rhombohedral B$_2$NP (R3m), +4.5% isotropic strain within the (10$\bar{1}$0) plane / PBE0 / computed smallest valence-to-conduction band gap at the same k-point 2.200 eV
rhombohedral Zn$_5$STe$_4$ (R3m) / r²SCAN / mass density 5.403 g/cm^3 / average nearest-neighbor distance 2.550 Å / lattice constant a 4.231 Å / length of lattice vector c 51.69 Å / mean bond length between the Zn site and its 4 nearest neighbours 2.591 Å
orthorhombic Y$_3$GaO$_6$ (Cmc2$_1$), at p = 8 GPa / HSE / lattice constant a 8.681 Å / b lattice parameter 10.88 Å / length of lattice vector c 5.325 Å / mass density 5.708 g/cm^3 / average nearest-neighbor distance 2.004 Å / smallest first-neighbour distance of gallium 1.812 Å [observed: Y3GaO6 (Cmc21): a = 8.843, b = 11.098, c = 5.398 Å (powder, 295 K, X-ray diffraction, on the paper's own axes)]
orthorhombic VCrPt$_4$ (Pmmm), -1.5% axial strain in the [010] direction / r²SCAN (remark: doubtful) / lattice constant a 2.781 Å / b lattice parameter 3.713 Å / length of lattice vector c 8.468 Å / mass density 16.78 g/cm^3 / average nearest-neighbor distance 2.685 Å / smallest first-neighbour distance of platinum 2.680 Å
monoclinic Mg$_3$ZnGe$_2$O$_8$ (Cm) / DFT-LDA (remark: doubtful: it includes the strain energy of another functional's geometry) / mixing enthalpy with respect to Cmc21 Mg$_2$GeO$_4$ and Cmc21 Zn$_2$GeO$_4$ 1.518 meV per atom
trigonal RaAlO$_6$I (P312) / GGA-PBEsol (remark: without LO-TO splitting) / top zone-centre optical mode 692 cm^-1
rhombohedral Sr$_3$Bi$_2$S$_4$Te$_2$ (R$\bar{3}$m) / HSE06+D3(BJ) / computed band gap E$_g$ 1.35 eV
tetragonal ZrIrPtZn (I$\bar{4}$m2) / GGA-PBEsol / bulk modulus K 213 GPa
cubic Ba$_2$AlTaO$_6$ (Fm$\bar{3}$m), +1.5% [001] uniaxial strain, lateral dimensions fixed / AK13 / computed smallest valence-to-conduction band gap at the same k-point 4.095 eV
rhombohedral Ge$_4$SSe$_2$Te (R3m) / PET-MAD-S 1.6 (machine-learned potential) / single-crystal elastic constant C44 33.79 GPa / ν$_H$ 0.215 / polycrystalline longitudinal sound velocity 3.426 km/s / isotropic aggregate V$_S$ 2.065 km/s / θ$_D$^el 235.2 K
SnPbCd2SeTe3 (Pm) / r²SCAN+rVV10 / heat of formation -0.42 eV per atom
tetragonal Ti$_3$AlN (P4/mbm), using the Ti$_3$GaN cell parameters / r²SCAN / DOS within ~0.4 eV of E$_F$ 0.721 states/eV per atom
Ru3As7P5 (P1) / HSE / max. Γ phonon freq. (computed cell) 445.3 cm^-1 / mixing enthalpy with respect to P$\bar{1}$ RuP$_4$ and P$\bar{1}$ RuAs$_4$ 33.57 meV per atom
Sc2RhNi (P4/mmm) / r²SCAN / DOS within ~0.2 eV of E$_F$ 0.487 states/eV per atom / average electron speed at the Fermi level 5.149 10⁵ m/s
monoclinic HfSn$_2$S$_4$Se$_2$ (Cm) / rVV10 / bulk modulus K 34 GPa
trigonal La$_2$O$_2$Te (P$\bar{3}$m1) / HISS / computed band gap E$_g$ 2.24 eV
rhombohedral BaMgSe$_2$ (R3m) / DFT-LDA / electron effective mass m* 0.21 m_0
tetragonal AgLa$_2$Y (I$\bar{4}$m2) / r²SCAN+SOC / heat of formation 0.05 eV per atom
orthorhombic PdNiAuIn (Pmmm), -3% biaxial strain parallel to (001), zero out-of-plane strain / AM05 / computed band gap E$_g$ 0.00 eV
trigonal HfZrSe$_2$Te$_2$ (P$\bar{3}$m1), -1% isotropic strain within the (0001) plane / r²SCAN+D3(BJ) (remark: without LO-TO splitting) / top zone-centre optical mode 235 cm^-1
hexagonal HfGe (P6$_3$/mmc), initialized in the wurtzite phase / AM05 / heat of formation -0.21 eV per atom
monoclinic P$_4$Se$_4$Br$_3$Cl (Cm) / r²SCAN+D3(BJ) / lowest zone-centre optic mode frequency (negative when imaginary) -61.25 cm^-1
orthorhombic Si$_3$Ge$_5$ (Amm2) / GGA-PBEsol (remark: without LO-TO splitting) / top zone-centre optical mode 458 cm^-1
BaZnTiSe4 (P4/nbm) / r²SCAN+SOC / heat of formation -1.48 eV per atom
rhombohedral TiNiSi$_4$ (R$\bar{3}$m), -1.5% axial strain in the [11$\bar{2}$0] direction / DFT-LDA / DOS within ~0.2 eV of E$_F$ 0.355 states/eV per atom / strain energy 1.704 meV per atom / uniaxial normal stress (compression negative) -2.591 GPa
trigonal Sn$_2$Se$_3$Te (P3m1) / r²SCAN+rVV10 / DOS within ~0.2 eV of E$_F$ 0.164 states/eV per atom
rhombohedral Bi$_3$AlS$_6$ (R3m) / TASK / hole eff. mass (directional harmonic avg.) 0.668 m_0
tetragonal BaIn$_2$O$_4$ (I4$_1$/amd) / rev-vdW-DF2 / heat of formation -2.05 eV per atom
monoclinic MgGe$_2$I$_6$ (C2/m) / vdW-DF-C09 / volume per atom 33.7 A^3/atom
tetragonal Ag$_3$Te$_2$ (P4mm) / r²SCAN / DOS within ~0.2 eV of E$_F$ 0.501 states/eV per atom / polarization-averaged intraband plasma energy 3.277 eV / Drude plasma frequency for light polarized in the basal plane 3.541 eV / c-axis unscreened plasma energy 2.672 eV / ρ$_{0λ}$ averaged over transport directions 24.49 10⁻¹⁶ Ω m² / product of resistivity and electron mean free path in the ab plane 21.99 10⁻¹⁶ Ω m²
orthorhombic FePt (Pmma) / HSEsol / total magnetic moment per atom 0.00 μ_B/atom [observed: FePt (L1_0, P4/mmm): saturation moment per atom 1.7 μB (approximate value, magnetometry)]
orthorhombic SiSn (Pmma), at p = 2 GPa / GFN1-xTB (tight binding) / volume per atom 26.2 A^3/atom